[PET-OMAD-S (machine-learned potential)] Cu3NbSe3Te (space group R3m): volume per atom = 22.6 Å3/atom
[DFT-PBEsol] PtZrGe (space group P63mc): frequency of the lowest Γ-point optical mode (negative values denote imaginary frequencies) = 83.64 cm^-1, basal-plane resistivity due to electron-phonon scattering at 300 K = 50.51 uOhm cm, ρph(300 K) along c = 105.3 uOhm cm, EPC constant λ = 0.348, electron mean free path at 300 K = 14.55 nm [observed: PtZrGe (Pnma): resistivity = 431 μΩ cm (polycrystal, 300 K, four-probe)]
[DFT-r2SCAN] Tl2SnSTe2 (space group P3m1): frequency of the lowest Γ-point optical mode (negative values denote imaginary frequencies) = 30.69 cm^-1
[DFT-HSE06] ZnCsSbCl6 (space group P312): theoretical lowest direct bandgap = 4.324 eV